DFT results

stannite Cu2GeHgS4 [I-42m], Pb_Cu center, 1 in 8 by HSE06 hybrid DFT => computed widest gap in the density of states around E_F 0.783 eV, computed E_gap (HOMO-LUMO) 0.000 eV; vs measured: undoped Cu2GeHgS4 (high-temperature orthorhombic, Pmn21): band gap 1.6 eV
BeSe2Zn [P-4m2], S_Se center, 1 in 16 by SOGGA => computed widest gap in the density of states around E_F 2.285 eV, computed E_gap (HOMO-LUMO) 2.285 eV
Ga2Al2NP3 [P1], neutral Ga-on-P antisite (site 3 of 3), 32-atom cell by HSE06 hybrid DFT => computed widest gap in the density of states around E_F 0.336 eV, computed E_gap (HOMO-LUMO) 0.336 eV
HP-clinoenstatite magnesium metasilicate, C_Si center, 25% C by AM05 => computed widest gap in the density of states around E_F 4.485 eV, computed E_gap (HOMO-LUMO) 4.485 eV; vs measured: undoped MgSiO3 (enstatite, Pbca): band gap 8.8 eV (300 K, normal-incidence specular reflectance)
HgZn2S2Se [P3m1], Li substituting for Hg, 1 in 4 by HSE06 hybrid DFT => computed widest gap in the density of states around E_F 1.995 eV, computed E_gap (HOMO-LUMO) 0.000 eV
Se10SnZr4, sheet by HSE06 hybrid DFT => computed widest gap in the density of states around E_F 1.041 eV, computed E_gap (HOMO-LUMO) 1.041 eV
Cs2AsTe3 [P21/c], neutral Cs interstitial, 24-atom cell by vdW-DF3-opt1 => computed widest gap in the density of states around E_F 0.625 eV, computed E_gap (HOMO-LUMO) 0.000 eV
Al3B2In3N8 [Cmm2], V_Al⁰ center (site 2 of 2), 32-atom cell by HSE06 hybrid DFT => computed widest gap in the density of states around E_F 0.532 eV, computed E_gap (HOMO-LUMO) 0.000 eV, net magnetic moment of the simulation cell (spin only) 3 μB, maximum atom-resolved spin moment 0.493 μB
arsenic monosulfide [P212121], P_S center (site 1 of 2), 1 in 16 by DFT-LDA (remark: doubtful) => computed widest gap in the density of states around E_F 0.813 eV; vs measured: undoped AsS (P21/c): band gap 2.4 eV (single crystal, photoconductivity threshold)
monoclinic lanthanum niobate, Ga_Nb center, 1 in 4 by HSE06 hybrid DFT (remark: doubtful: the cell isn't fully relaxed) => computed widest gap in the density of states around E_F 3.292 eV, computed E_gap (HOMO-LUMO) 2.006 eV, net magnetic moment of the simulation cell (spin only) 2 μB, maximum atom-resolved spin moment 0.795 μB; vs measured: LaNbO4 (C2/c): optical gap 4.35 eV (from a fit that allows for excitons, at an unstated temperature, by diffuse reflectance, on a powder)
chalcopyrite ZnSnAs2 [I-42d], Ta substituting for Zn, 25% Ta by r2SCAN meta-GGA => computed widest gap in the density of states around E_F 0.221 eV, computed E_gap (HOMO-LUMO) 0.000 eV; vs measured: undoped ZnSnAs2 (I-42d): band gap 0.7 eV
La3O7Sb [Cmcm], O_i⁰ center, 44-atom cell by HSE06 hybrid DFT => computed widest gap in the density of states around E_F 4.632 eV, computed E_gap (HOMO-LUMO) 4.632 eV